PET-OMAD-S (machine-learned potential) run on ordered In0.25Ga0.25Al0.5P (P-42m, No. 111) finished: volume per atom = 21.5 Å^3/atom
r2SCAN+D4 run on LiNCO (Cmcm, No. 63) finished: volume per atom = 10.6 Å^3/atom
SevenNet-l3i5 (machine-learned potential) run on Ba3Au2Zn2As4 (P-3m1), +1.5% uniaxial strain along [1-100] finished: volume per atom = 27.2 Å^3/atom
r2SCAN meta-GGA run on TiNbAlC (titanium niobium aluminum carbide) (P-3m1, No. 164) finished: 300 K lattice-scattering resistivity in the basal plane = 14.31 micro-ohm cm, phonon resistivity ρph parallel to c at T = 300 K = 116.1 micro-ohm cm, total EPC strength λ = 0.198, electron mean free path at 300 K = 12.02 nm; vs experiment: TiNbAlC (P63/mmc): resistivity 78 μΩ cm (300 K)
PET-MAD-S 1.6 (machine-learned potential) run on Ca4GaSb (calcium gallium antimonide) (P4/mmm, No. 123) finished: heat of formation = -0.73 eV/atom
r2SCAN meta-GGA run on Rb4AgH5 (rubidium silver hydride) (R-3m, No. 166), with the lattice vectors of Rb4KH5 finished: average nearest-neighbour interatomic distance = 2.935 angstrom, average of the 6 shortest interatomic distances from the Ag site = 2.608 angstrom
GGA-PBEsol run on Ni2AgAl3 (P4/mmm) finished: density of electronic states g(E) within roughly 0.2 eV on either side of the Fermi level = 0.318 states/eV per atom, intraband plasma frequency ωp (isotropic average) = 7.031 eV, in-plane Drude plasma frequency = 7.042 eV, c-axis Drude plasma frequency = 7.010 eV, mean ρ0 × λ over crystal directions = 8.918 10⁻¹⁶ Ω m², in-plane ρ0 × λ (⊥ c) = 8.727 10⁻¹⁶ Ω m²
GGA-PBEsol run on KBiTeSe (R3m, No. 160) finished: calculated band gap Eg = 1.18 eV
MACE-MPA-0 (machine-learned potential) run on MoSiB4 (P6/mmm, No. 191) (remark: without LO-TO splitting) finished: top zone-centre optical mode = 760 cm-1
PET-OMat-S (machine-learned potential) run on CaGeTe2 (R-3m) finished: volume per atom = 30.3 Å^3/atom
HSE06 hybrid DFT run on intermetallic SrLa2Hg3 (P4/mmm, No. 123), +1.5% [100]/[001] shear strain finished: calculated band gap Eg = 0.00 eV
PET-OMAD-S (machine-learned potential) run on LaInGe (lanthanum indium germanide) (P3m1, No. 156) (remark: without LO-TO splitting) finished: top zone-centre optical mode = 190 cm-1
r2SCAN meta-GGA run on Be2RuH6 (beryllium ruthenium hydride) (Fm-3m, No. 225) finished: volume per atom = 6.1 Å^3/atom
MACE-MPA-0+D3(BJ) (machine-learned potential) run on SrZrP2O8 (C2/m, No. 12) finished: volume per atom = 14.2 Å^3/atom
optB86b-vdW run on As2S3 (Pmn2_1, No. 31) finished: calculated direct gap Eg,dir = 1.968 eV; vs experiment: As2S3 (phase not stated): smallest direct gap 2.9 eV (single crystal, 10 K, strong direct-transition edge, optical absorption)
GGA-PBEsol run on intermetallic HfPt2Au (I4/mmm, No. 139) finished: density of electronic states g(E) within roughly 0.2 eV on either side of the Fermi level = 0.292 states/eV per atom, mean Fermi speed = 6.793 10⁵ m/s, Voigt–Reuss–Hill shear modulus = 95.30 GPa, aggregate Young's modulus Y (VRH) = 251.2 GPa, elastic constant C11 = 307.7 GPa, elastic constant C12 = 189.0 GPa
PET-MAD-S 1.6 (machine-learned potential) run on RuTi3CN (Amm2, No. 38) finished: lowest optical phonon frequency at Γ (imaginary shown as negative) = 50.13 cm-1
GGA-PBEsol run on ordered Ba0.5Ca0.5CuAg (P-3m1, No. 164) (remark: without LO-TO splitting) finished: top zone-centre optical mode = 191 cm-1
HSE06 hybrid DFT run on α-CdP2, under biaxial strain of +2.4% in the (001) plane finished: lattice constant a = 10.18 angstrom, cell parameter along the b axis = 5.570 angstrom, cell length c = 5.092 angstrom, density ρ = 4.012 g/cc, average nearest-neighbour interatomic distance = 2.321 angstrom, smallest first-neighbour distance of phosphorus = 2.178 angstrom; vs experiment: CdP2 (Pna21): a = 9.9, b = 5.408, c = 5.171 Å (diffraction, on the paper's own axes); unstrained CdP2 (α, Pna21): density 4.19 g/cm³ (single crystal, directly measured density)
r2SCAN meta-GGA run on Zn3STe2 (Imm2, No. 44) finished: electron band mass = 0.14 m_0
r2SCAN meta-GGA run on ordered Sn0.25Si0.375Ge0.375 (Pm, No. 6), under uniaxial strain of +1% in the [001] direction finished: volume per atom = 24.6 Å^3/atom
PET-OMat-S+D3(BJ) (machine-learned potential) run on ordered Mg0.5Hg0.5Te (P-4m2, No. 115), under biaxial strain of +0.5% in the (001) plane finished: E(ε) − E(0) = 0.159 meV atom⁻¹, average in-plane stress (tensile positive) = 0.153 GPa
r2SCAN meta-GGA run on NiCu2In4 (R-3m), +1% biaxial strain in the (0001) plane finished: lowest optical phonon frequency at Γ (imaginary shown as negative) = 71.85 cm-1
r2SCAN meta-GGA run on Si2CN4 (Aea2, No. 41) (remark: without LO-TO splitting) finished: top zone-centre optical mode = 2336 cm-1